* ZrSi₂N₄ in Pbam: r2SCAN calculated bandgap 0.44 eV
* Fe5Si2S in I4/mmm: r2SCAN calculated bandgap 0.00 eV
* ordered In₀.₁₂₅Ga₀.₈₇₅As in F-43m: HSE06 calculated bandgap 1.06 eV
* Pt2InGe in Pmmn: r2SCAN+rVV10 calculated bandgap 0.00 eV
* Cd₄Ta₂O₉ in P-3c1, start: r²SCAN: GW (G0W0@r2SCAN) calculated bandgap 4.10 eV
* LiCuAl₂Te₄ in I-4: r2SCAN+rVV10 calculated bandgap 2.07 eV
* IrMoO₅ in Cc: r2SCAN+rVV10 calculated bandgap 0.00 eV
* CuRu2OI6 in P2/c: r2SCAN+rVV10 calculated bandgap 0.00 eV
* Fe14O19(OH)4·H2O in C2: r2SCAN+U+rVV10 calculated bandgap 2.33 eV
* kyanite (Al₂SiO₅) in P-1: HSE06 calculated bandgap 7.70 eV [expt.: band gap 9.4 eV (kyanite, 300 K, normal-incidence specular reflectance)]
* Mg₃RuO₅ in Cmme: r2SCAN+U calculated bandgap 1.78 eV
* CaGe2O5 in Pbam: DD-r2SCANH with spin-orbit coupling calculated bandgap 6.21 eV
* Nb6BiSb in Fmmm: HSE06 calculated bandgap 0.00 eV
* beta-cadmium orthotellurate: r2SCAN+rVV10 calculated bandgap 0.95 eV
* Cu3PdSbSe5 in P21/m: HSE06+D3 calculated bandgap 0.83 eV
* CoBr₂ (cobalt(II) bromide) in Pnma: r2SCAN+rVV10 calculated bandgap 1.41 eV [expt.: CoBr2 (P-3m1): band gap 3.0 eV (film, 1 layer, scanning tunnelling spectroscopy)]
* LuInF₆ in Fm-3m: r2SCAN calculated bandgap 5.73 eV
* Li2Mo4O4(OH)N3 in C2/m: r2SCANh calculated bandgap 0.97 eV
* BaLa₅Ir₃ in P2₁/m: r2SCAN calculated bandgap 0.00 eV
* SrMnO2 in Pna21: HSE06 calculated bandgap 2.38 eV
* MgPo (magnesium polonide) in F-43m: HSE06 calculated bandgap 1.83 eV
* HfVZn₂ in Pmn2₁: r2SCAN calculated bandgap 0.00 eV
* Be₁₅SiB₂C₆ in Imm2: HSE06 calculated bandgap 0.79 eV
* IrZnGa₂ in P4₂/mnm: HSE06 calculated bandgap 0.00 eV
* TiV3O8 in P1: r2SCAN+U calculated bandgap 0.37 eV
* LaGa3O3 in P21: r2SCAN calculated bandgap 0.00 eV
* SrRu₂As₂ in I4/mmm: r2SCAN calculated bandgap 0.00 eV [expt.: band gap 0 eV (a metal, no gap)]
* Mn₆TeO₁₂ in R-3: HSE06 calculated bandgap 2.07 eV
* PbFCl-type zirconium oxysulfide: r2SCAN calculated bandgap 1.19 eV
* PbTiO₃ (lead titanate) in Pcca: G0W0 with spin-orbit coupling calculated bandgap 4.24 eV
* Li3MgBe2P3 in I4mm: HSE06 calculated bandgap 0.52 eV
* PtInS₄ in R-3m: r2SCAN+rVV10 calculated bandgap 0.00 eV